First-principles data

At the GAM level, the Pt-Fe compound Pt₃Fe₄ (I4/mmm, #139) shows a DOS near E_F (about ±0.2 eV) of 0.903 states/eV per atom, a DOS spin polarization near E_F of -72.52 % and a maximum local spin moment of 2.977 μB.

According to SevenNet-l3i5 (machine-learned potential), the Ti-Mo-Co-Ni compound Ti₂MoCo₆Ni₃ (R3m, #160) has a formation energy from the elements of -0.3 eV/atom.

At the CAM-B3LYP level, C₂H₄N₂Te₂ (P2₁/c, #14) shows a calculated minimum direct band gap of 4.650 eV.

At the HLE17 level, InGa₅Te₃Se₃ (Cm, #8) ((001) in-plane biaxial strain of -0.5%) shows a calculated minimum direct band gap of 1.484 eV.

According to MACE-MPA-0 (machine-learned potential), TaNbZr₂Ti₄As₄ (Amm2, #38) has a formation energy from the elements of -0.8 eV/atom.

According to r2SCAN, Ta₂WSi₃C₆ (P3m1, #156) has a density of 8.096 g/cm^3, a mean NN distance of 1.954 Å, a lattice parameter a of 3.186 Å, a length of lattice vector c of 16.38 Å and a Ta-site bond length averaged over the 4 nearest neighbours of 2.065 Å.

At the CHGNet 0.3.0 (machine-learned potential) level, the Ir-Ga-Al compound Ir₅GaAl₄ (P4/mmm, #123) (+4.5% [110]/[001] shear strain) shows an E_strain of 6.077 meV/atom and a shear stress component of 3.144 GPa.

At the OFR2 level, Ni₆SiGe (P4/mmm, #123) (-2% uniaxial strain parallel to [100]) shows an E_strain of 3.253 meV/atom and a uniaxial stress σ (positive in tension) of -4.287 GPa.

At the rVV10 level, bcc Ar (Im3̄m, #229) (remark: doubtful: two programs disagree under rVV10) shows a volume per atom of 35 Å³/atom.

According to PET-MAD-S 1.6 (machine-learned potential), zinc titanium chloride (ZnTiCl₆) (Fm3̄m, #225) (remark: without LO-TO splitting) has a highest optical phonon frequency at Γ of 379 cm^-1.

At the r2SCAN level, the Mn-Co-Ni compound MnCoNi₁₄ (Amm2, #38) shows a DOS near E_F (about ±0.4 eV) of 1.045 states/eV per atom, a DOS spin polarization near E_F of -72.35 % and a maximum local spin moment of 3.549 μB.

According to r2SCAN, cesium indium bismuth iodide (Cs₂InBiI₆) (R3, #146) (+2.25% [11̄00]/[0001] shear strain) (remark: doubtful: the cells may differ in a second way, such as a distortion that only some of them made, so their differences needn't come from the stated change) has an electron band mass of 0.11 m₀.

At the BEEF-vdW level, rubidium manganese chloride (Rb₂MnCl₆) (Fm3̄m, #225) (up-up-down-down spin configuration) shows a magnetic moment of 0.0 μ_B/atom.

According to r2SCAN, La8Pd2Ag (C2/m) has a formation energy from the elements of -0.4 eV/atom.

At the LDA level, BiSbSe₃ (C2/m, #12) shows a calculated E_gap of 0.0 eV.

According to MACE-MPA-0 (machine-learned potential), MnRu5Al4 (P4/mmm) has a Voigt–Reuss–Hill shear modulus of 128.4 GPa, an E_VRH of 320.2 GPa, a C11 of 374.6 GPa, a C12 of 121.6 GPa, a C13 of 129.5 GPa and a C33 of 389.5 GPa.

According to SevenNet-l3i5 (machine-learned potential), barium calcium ruthenium oxide (Ba₂CaRu₃O₉) (R3̄m, #166) has a volume per atom of 14 Å³/atom.

At the BEEF-vdW level, the Ru-Al-Co compound Ru₃Al₂Co₇ (P3m1, #156) shows a magnetic moment of 0.6 μ_B/atom.

According to PET-MAD-S 1.6 (machine-learned potential), Pb7S5Se2 (C2/m) (+3% biaxial strain in the (001) plane) has a volume per atom of 28 Å³/atom.

According to PET-OMat-S (machine-learned potential), Ga2Al4As3N3 (P3m1) has a C44 of 10.37 GPa, a Voigt-Reuss-Hill Poisson ratio ν_VRH of 0.389, a calculated Vickers hardness (empirical relation) of 3.281 GPa, a polycrystalline P-wave velocity of 5.241 km/s, an isotropic aggregate V_S of 2.236 km/s and an elastic-constant Debye temperature T_D of 296.3 K.

According to PBEsol+DMFT, CoRh2Se4 (C2/m) has a calculated E_gap of 0.0 eV.

According to vdW-DF3-opt2, the V-Zn-Ga compound VZnGa₂ (I4̄m2, #119) (+2.4% [001] uniaxial strain, lateral dimensions fixed) has a calculated E_gap of 0.0 eV.

At the PBEsol level, mercury sulfide (HgS) (I4̄m2, #119) shows a volume per atom of 26 Å³/atom. Experimentally, HgS (F-43m) has a volume of 25.05 Å³/atom (diffraction).

At the r²SCAN+D3(BJ) level, silver sulfide (Ag₂S₃) (R3̄m, #166) (at 7.5 gigapascals) shows a volume per atom of 16 Å³/atom.